DFT results

With B3LYP, we obtain for ZnSc2O4 in Fd-3m (+2% biaxial strain in the (001) plane, other dimensions held) a calculated smallest direct gap of 5.069 eV.
With PBE, we obtain for Cs2NaBiI6 in Fm-3m (+0.75% biaxial strain in the (111) plane) a volume of 49 Å³ per atom.
With PBE, we obtain for CrFeO<sub>3</sub> in #161 a net moment of 0.0 μB per atom.
Calculations on Ru3Co2 in P-3m1 with PBEsol yield a net moment of 0.5 μB per atom.
Calculations on HgTe in P3221 (+1% biaxial strain in the (0001) plane) with PBEsol yield a calculated band gap of 0.7 eV. As measured, unstrained HgTe (F-43m) has a band gap of 0 eV (a semimetal, at an unstated temperature).
With PBEsol, we obtain for rock-salt NaI (+2.4% (110) biaxial strain, out-of-plane dimension fixed) a mean distance to the nearest neighbour of 3.235 Å, a shortest distance from Na to its first shell of neighbours of 3.235 Å and a longest distance from Na to its first shell of neighbours of 3.273 Å.
With PBEsol, we obtain for ordered Mg<sub>0.25</sub>Cd<sub>0.75</sub>O in #6 a density of 5.852 g/cm³, a mean distance to the nearest neighbour of 2.083 Å, a lattice constant a of 5.619 Å, a lattice constant b of 3.500 Å, a lattice constant c of 6.140 Å and a β of the conventional cell of 90.27 °.
Calculations on NiV2S4 in C2/m with PBEsol yield a density of states within about 0.2 eV of the Fermi level of 0.784 states/eV per atom.
With PET-OMat-S (machine-learned potential), we obtain for MnCoNi<sub>6</sub> in #123 (remark: without LO-TO splitting) a top optical phonon of 280 cm⁻¹.
With PBEsol, we obtain for ilmenite-type ZnGeO<sub>3</sub> a lattice constant a of 4.984 Å, a lattice constant c of 13.83 Å, a density of 6.230 g/cm³, a mean distance to the nearest neighbour of 1.903 Å, a shortest distance from Ge to its first shell of neighbours of 1.881 Å and a longest distance from Ge to its first shell of neighbours of 1.941 Å. Experimentally, it has a = 4.957, c = 13.86 Å (ilmenite type, high-pressure phase).
Calculations on Si<sub>4</sub>GeCSn<sub>2</sub> in #8 with r2SCAN yield a volume of 21 Å³ per atom.
Calculations on a two-dimensional crystal of HfNbMoS<sub>6</sub> with r2SCAN yield a density of states within about 0.2 eV of the Fermi level of 0.553 states/eV per atom.
With PBEsol, we obtain for Cd<sub>2</sub>NF in #166 a lattice constant a of 3.440 Å, a lattice constant c of 16.53 Å, a density of 7.582 g/cm³, a mean distance to the nearest neighbour of 2.363 Å, a shortest distance from F to its first shell of neighbours of 2.543 Å and a longest distance from F to its first shell of neighbours of 2.543 Å.
Calculations on RbGeBrI<sub>2</sub> in #8 (+3.6% axial strain along [001] at fixed cross-section) with PBE yield a calculated smallest direct gap of 1.496 eV.
Calculations on TiHfCN in #166 (uniaxial strain ε = -1% along [11-20]) with PBEsol yield a density of states within about 0.2 eV of the Fermi level of 0.310 states/eV per atom, an energy relative to the unstrained cell of 1.539 meV/atom and a uniaxial stress, positive in tension of -4.648 GPa.
Calculations on ordered W<sub>0.5</sub>Mo<sub>0.5</sub>Se<sub>0.75</sub>Te<sub>1.25</sub> in #156 (+0.8% (0001) biaxial strain) with LDA yield a calculated smallest direct gap of 0.191 eV.
With MACE-MPA-0 (machine-learned potential), we obtain for FePtNi<sub>2</sub> in #65 a bulk modulus of 208 GPa.
Calculations on Pt<sub>7</sub>Au in #225 with PBEsol yield a volume of 15 Å³ per atom.
Calculations on ordered Sn<sub>0.5</sub>Ge<sub>0.5</sub>S<sub>0.25</sub>Se<sub>0.75</sub> in #6 ([001]–[100] shear strain: +0.75%) with r2SCAN+rVV10 yield a mean distance to the nearest neighbour of 2.581 Å, a shortest distance from Se to its first shell of neighbours of 2.523 Å and a longest distance from Se to its first shell of neighbours of 2.804 Å.
Calculations on ordered Sn<sub>0.5</sub>Ge<sub>0.5</sub>O<sub>2</sub> in #150 with PBEsol yield a volume of 20 Å³ per atom.
With LDA, we obtain for ordered MoS<sub>0.5</sub>SeTe<sub>0.5</sub> in #156 (+1.6% (0001) biaxial strain, out-of-plane dimension fixed) an energy relative to the unstrained cell of 6.672 meV/atom and a mean in-plane stress, positive in tension of 3.544 GPa.
With PET-OMat-S+D3(BJ) (machine-learned potential), we obtain for CdCl<sub>2</sub> in #166 (-0.75% (0001) biaxial strain) a lowest optical phonon at the zone centre (negative if imaginary) of 124.1 cm⁻¹.
Calculations on VO<sub>2</sub> in #87 (under 15 GPa) with PBE yield a largest spin moment on one atom of 0.741 μB.
With LDA, we obtain for Tl2BiAsSnS6 in P3 an energy of formation of -0.4 eV per atom.
Calculations on CaCd<sub>2</sub>PSb in #156 with PBEsol yield a shear modulus (Hill average) of 26.70 GPa, a Young's modulus (Hill average) of 68.54 GPa, an elastic constant C11 of 96.80 GPa, an elastic constant C12 of 40.04 GPa, an elastic constant C13 of 30.66 GPa and an elastic constant C33 of 81.96 GPa.
With PBEsol, we obtain for ordered Cd<sub>0.25</sub>Zn<sub>0.75</sub>S<sub>0.75</sub>Se<sub>0.25</sub> in #160 (+1% (0001) biaxial strain) a lattice constant a of 7.934 Å, a lattice constant c of 9.502 Å, a density of 4.652 g/cm³, a mean distance to the nearest neighbour of 2.384 Å, a shortest distance from Cd to its first shell of neighbours of 2.515 Å and a longest distance from Cd to its first shell of neighbours of 2.578 Å.
With vdW-DF-cx, we obtain for ordered Mg<sub>0.25</sub>Zn<sub>0.75</sub>O in #38 (uniaxial strain ε = -0.8% along [010]) an energy relative to the unstrained cell of 0.212 meV/atom and a uniaxial stress, positive in tension of -0.689 GPa.
With SevenNet-l3i5 (machine-learned potential), we obtain for LaGa<sub>3</sub>B<sub>4</sub>O<sub>12</sub> in #155 a volume of 10 Å³ per atom.
With PBE+U, we obtain for Eu<sub>2</sub>Co<sub>15</sub>Ga<sub>2</sub> in #166 a net moment of 0.4 μB per atom.
Calculations on SiGe in Cm (at 3 GPa) with Tersoff (force field) yield a volume of 22 Å³ per atom.
Calculations on Ba<sub>2</sub>SnTiO<sub>6</sub> in #25 with rigid-ion Morse (force field) (remark: doubtful) yield a volume of 13 Å³ per atom.
Calculations on SrFe<sub>2</sub>ZrO<sub>6</sub> in #123 (under 3 GPa) with LDA yield a change in volume of -1.240 %.